Computed values

Q: What does HSE give for a (001)-oriented surface of low cristobalite (SiO<sub>2</sub>) (5.2 Å slab)?
A: The theoretical smallest direct gap is 5.087 eV.
Experimentally, bulk SiO2 (P42/mnm) has an optical gap of 8.75 eV (single crystal, 290 K, optical absorption threshold).

Task: estimate the PBE0@PBE result for orthorhombic Ta<sub>2</sub>O<sub>5</sub> (010) (Cmmm) (6.5 Å slab).
Answer: theoretical smallest direct gap 5.455 eV
As measured, bulk Ta2O5 (Amm2) has a band gap of 4.0 eV (powder, diffuse reflectance).

Task: estimate the PBE0@PBE result for orthorhombic SrSnS<sub>3</sub> (010) (Pnma) (3.9 Å slab).
Answer: theoretical smallest direct gap 4.504 eV

Q: What does GGA-PBE give for monoclinic ordered AlP<sub>0.75</sub>As<sub>0.25</sub> (Cm)?
A: The theoretical smallest direct gap is 1.743 eV.

Task: estimate the PBE0@PBE result for monoclinic ordered ZnS<sub>0.5</sub>Se<sub>0.5</sub> (Cm).
Answer: theoretical smallest direct gap 3.540 eV

Q: What does HSE06@PBE give for a sheet of As4P3Br3 (Cm) (1 layer)?
A: The theoretical smallest direct gap is 1.529 eV.

Task: estimate the HSE06@PBE result for rhombohedral K<sub>4</sub>HgP<sub>2</sub> (R-3m).
Answer: theoretical smallest direct gap 1.740 eV

Q: What does HSE06+D3(BJ) give for 2H-GaCuO<sub>2</sub>?
A: The theoretical smallest direct gap is 3.534 eV.
In the lab, GaCuO2 (Pna21) shows a band gap of 1.47 eV (powder, diffuse reflectance absorption edge).

Q: What does HSE06@PBE give for zinc blende Si<sub>0.5</sub>Ge<sub>0.5</sub>?
A: The theoretical smallest direct gap is 2.363 eV.

Task: estimate the PBE0@PBE result for a sheet of Hf3ZrS4Se4 (P3m1) (1 layer).
Answer: theoretical smallest direct gap 2.211 eV

Task: estimate the PBEsol+D3 result for orthorhombic Hg<sub>2</sub>ZnTe<sub>3</sub> (010) (Imm2) (13.8 Å slab).
Answer: theoretical smallest direct gap 0.901 eV

Q: What does GGA-PBE give for tetragonal ordered Sc<sub>0.5</sub>In<sub>0.5</sub>N (P4/mmm)?
A: The theoretical smallest direct gap is 0.905 eV.

Task: estimate the GLLB-SC result for chalcopyrite CuGaSe<sub>2</sub>.
Answer: theoretical smallest direct gap 0.965 eV
In experiments on it, the band gap is 1.68 eV (chalcopyrite, 300 K).

Task: estimate the SCAN result for the (001) surface of β-TaNO (P21/c) (5.1 Å film).
Answer: theoretical smallest direct gap 2.219 eV
When bulk TaNO (P21/c) is measured, the smallest direct gap is 2.67 eV (powder, optical).

Task: estimate the GGA-PBE result for alpha-LiAlO<sub>2</sub>.
Answer: theoretical smallest direct gap 6.545 eV

Task: estimate the HSE result for the (11-20) surface of In2GaAs3 (P3m1) (8.6 Å film).
Answer: theoretical smallest direct gap 1.494 eV

Task: estimate the GGA-PBE result for triclinic HfWO<sub>4</sub> (100) (P-1) (5.0 Å slab).
Answer: theoretical smallest direct gap 0.391 eV

Q: What does HSE06@PBE give for zinc blende AlAs (110) (F-43m) (16.1 Å slab)?
A: The theoretical smallest direct gap is 2.244 eV.
As measured, bulk AlAs (F-43m) has a smallest direct gap of 3.0 eV (approximate).

Task: estimate the HSE06@PBE result for wurtzite GaP (10-10) (16.6 Å slab).
Answer: theoretical smallest direct gap 2.218 eV
In the lab, GaP (wurtzite, P63mc) shows a band gap of 2.13 eV (nanostructure, 4 K).

Task: estimate the HSE06@PBE result for orthorhombic ordered Sn<sub>0.25</sub>Si<sub>0.75</sub> (001) (Cmcm) (6.0 Å slab, dangling bonds saturated with H).
Answer: theoretical smallest direct gap 2.075 eV

Q: What does r2SCAN+D4 give for an isolated sheet of monoclinic Bi<sub>3</sub>SbTe<sub>6</sub> (Cm) (2L)?
A: The theoretical smallest direct gap is 0.815 eV.

Q: What does GGA-PBE give for orthorhombic ordered Ge<sub>0.25</sub>Si<sub>0.75</sub>O<sub>2</sub> (010) (Immm) (9.1 Å slab)?
A: The theoretical smallest direct gap is 2.848 eV.

Q: What does HSE06@PBE give for InBAsP (Pmn21)?
A: The theoretical smallest direct gap is 0.823 eV.

Task: estimate the GGA-PBEsol result for the (110) surface of zinc-blende GaN (F-43m) (11.3 Å film).
Answer: theoretical smallest direct gap 1.587 eV
In experiments on bulk GaN (cubic, F-43m), the band gap is 3.3 eV.

Q: What does GGA-PBE give for the (101) surface of Bi2O2Te (I4/mmm) (11.3 Å film)?
A: The theoretical smallest direct gap is 0.734 eV.

Task: estimate the r2SCAN+D3(BJ) result for an isolated sheet of rhombohedral Sb<sub>2</sub>S<sub>3</sub> (R-3m) (2L).
Answer: theoretical smallest direct gap 0.757 eV
In the lab, bulk Sb2S3 (Pnma) shows a smallest direct gap of 1.72 eV (single crystal, optical absorption).

Task: estimate the GGA-PBEsol result for hexagonal TiSiC<sub>2</sub> (11-20) (P6<sub>3</sub>mc) (4.8 Å slab) (remark: doubtful: the gap is so narrow that the bands may be crossed or inverted).
Answer: theoretical smallest direct gap 0.293 eV

Q: What does PBEsol+D3 give for monoclinic Ga<sub>2</sub>Te<sub>3</sub> (010) (Cc) (19.3 Å slab)?
A: The theoretical smallest direct gap is 0.906 eV.

Q: What does HSE give for C40 MoSi<sub>2</sub>?
A: The theoretical smallest direct gap is 1.104 eV.

Task: estimate the r2SCAN+rVV10 result for monoclinic ordered Sn<sub>0.5</sub>Ge<sub>0.5</sub>S (010) (Cm) (7.9 Å slab).
Answer: theoretical smallest direct gap 1.359 eV

Task: estimate the PBE+D4 result for chalcopyrite CuInS<sub>2</sub> (110) (I-42d) (3.9 Å slab).
Answer: theoretical smallest direct gap 1.350 eV
When bulk CuInS2 (chalcopyrite, I-42d) is measured, the band gap is 1.53 eV (single crystal, 300 K, spectroscopic ellipsometry).

Q: What does GGA-PBEsol give for the (11-20) surface of HgZrS3 (R-3c) (6.6 Å film)?
A: The theoretical smallest direct gap is 0.718 eV.